Computed values

According to r2SCAN, KMoO4Rb (space group C2/m) has a V/N of 19.1 Å3/atom.
According to r2SCAN, D022 Al3V has a V/N of 14.4 Å3/atom.
At the r²SCAN+D4 level, AgOCN (space group P21/m) shows a V/N of 14.2 Å3/atom. When it is measured, the volume is 14.89 Å³/atom (diffraction).
According to r2SCAN, Ag28O9 (space group P-42m) has a V/N of 17.4 Å3/atom.
At the r²SCAN+rVV10 level, BiCl2F (space group P2_1/m) shows a V/N of 21.0 Å3/atom.
At the r2SCAN level, LaRuSn (space group Pnma) shows a V/N of 23.3 Å3/atom.
At the LDA level, Ba3N (space group P6_3/mcm) shows a V/N of 40.3 Å3/atom.
According to r²SCAN+rVV10, Na2PdPt2Se4 (space group Fmmm) has a V/N of 22.7 Å3/atom.
At the r²SCAN+rVV10 level, Se2Tl2Zn (space group P-4m2) shows a V/N of 26.6 Å3/atom.
At the r²SCAN+rVV10 level, Cs3Se4V (space group Pnma) shows a V/N of 37.0 Å3/atom.
At the r2SCAN level, SrIn2P2 (space group P63/mmc) shows a V/N of 26.4 Å3/atom. Experimentally, it has a volume of 25.86 Å³/atom (90 K, diffraction).
According to HSE06, Bi2ClLuO4 (space group P4/mmm) has a V/N of 16.4 Å3/atom. In experiments on it, the volume is 16.18 Å³/atom (diffraction).
At the r2SCAN level, As3Ca2Pd3Pt (space group Imm2) shows a V/N of 19.7 Å3/atom.
At the r²SCAN+rVV10 level, Au4K3Zn5 (space group R3m) shows a V/N of 20.8 Å3/atom.
According to LDA, LiSbTe (space group F-43m) has a V/N of 24.0 Å3/atom.
At the PBEsol level, BiLuMoO6 (space group Pca2_1) shows a V/N of 13.2 Å3/atom.
According to r2SCAN, CsRbSeO4 (space group Cmcm) has a V/N of 21.7 Å3/atom.
At the r2SCAN level, Cu2O4P2Th3 (space group I4/mmm) shows a V/N of 15.4 Å3/atom.
At the r2SCAN level, Ag2Se4SiTl2 (space group Ibam) shows a V/N of 26.6 Å3/atom.
According to r²SCAN+rVV10, ZnIn2SnTe4 (space group P3m1) has a V/N of 33.3 Å3/atom.
According to r2SCAN, CsHBr2 (space group P4/mmm) has a V/N of 38.2 Å3/atom.
According to r2SCAN, H4IrLi3 (space group Cmcm) has a V/N of 9.2 Å3/atom.
At the r2SCAN level, B2DyOs (space group Pnma) shows a V/N of 12.4 Å3/atom.
According to r2SCAN, In4LuNi (space group Cmcm) has a V/N of 21.3 Å3/atom.